Computed values

C24H12Cl4N4O2S8 [P-1], at 1.5 GPa by HSE06+D3(BJ) => near-Fermi-level density of states (DOS, window half-width ≈ 0.4 eV) 0.057 states/eV per atom
V2MoO8 [Cmm2] by evGW0@PBEsol => computed E_gap 2.48 eV
ordered Rb0.8Na0.2I [Immm] by PBEsol => harmonic mean of the directional hole effective masses 1.190 m_0, Voigt–Reuss–Hill shear modulus 5.58 GPa, Hill-averaged Young's modulus 14.43 GPa, VRH Poisson's ratio 0.293, polycrystalline longitudinal elastic wave velocity v_l 2.285 km s⁻¹
RbAlSbH [P63mc] by r2SCAN => B_0 29 GPa
Cs2UO4 [Cmmm], [100] axis strained uniaxially by +2% by DD-r2SCANH => computed direct band gap 5.987 eV
SeOCl2 [P21/m], external pressure of 0.5 GPa by r2SCAN+D3(BJ) => E_onset (α = 10 μm⁻¹) 3.603 eV, reflectivity at 589 nm 14.10 %, optical constant n at 589 nm 2.202, imaginary part of the refractive index at 589 nm 0.000, optical constant n at 193 nm 1.274, imaginary part of the refractive index at 193 nm 0.528
HfZr2Se3Te2S [Cm] by r2SCAN+D3(BJ) => ΔH_f -1.43 eV/atom
ordered BeGe0.5Si0.5Sb2 [I-4] by PBEsol => ΔH_f 0.07 eV/atom
V7Cr6 [R-3m], +4.5% biaxial strain in the (0001) plane by PBEsol => strain energy E_s 46.70 meV atom⁻¹, average in-plane stress (σ_xx + σ_yy)/2 (tensile > 0) 13.03 GPa
RuIr2Ge [Fm-3m] by r2SCAN (remark: doubtful) => single-crystal elastic constant C11 187.9 GPa, single-crystal elastic constant C12 265.0 GPa, single-crystal elastic constant C44 33.25 GPa
MnRu2PtNi4 [P4/mmm] by MACE-MPA-0 (machine-learned potential) => lowest zone-center optical phonon frequency (negative if imaginary) 104.5 1/cm
BaCaScNbO6 [R3] by SevenNet-0 (machine-learned potential) => lowest zone-center optical phonon frequency (negative if imaginary) 116.5 1/cm
Ti4W5 [P-3m1] by PBEsol => near-Fermi-level density of states (DOS, window half-width ≈ 0.2 eV) 1.326 states/eV per atom
Y2FeAu [P4/mmm], (001) biaxial strain, ε = +1.5% by PBEsol+DMFT => maximum long-time d-shell magnetic moment in the paramagnetic phase 1.036 μB, maximum instantaneous local moment of a d shell 1.976 μB, quasiparticle mass renormalisation 1.859
ordered Ca3Si0.5Ge0.5O [P4/mmm] by r2SCAN => B_0 65 GPa
hexagonal LiO [P63/mmc], [1-100] axis strained uniaxially by +1.5% by HSE06 => lattice constant a 3.151 angstrom, c lattice constant 7.607 angstrom, calculated density 2.354 g/cm3, average nearest-neighbor distance 1.774 angstrom, minimum distance from Li to its nearest neighbors 1.957 angstrom, maximum distance from Li to its first-shell neighbors 2.173 angstrom; vs experiment: unstrained LiO (hexagonal, P63/mmc): density 2.363 g/cm³; unstrained LiO (P63/mmc): a = 3.183, c = 7.726 Å (diffraction)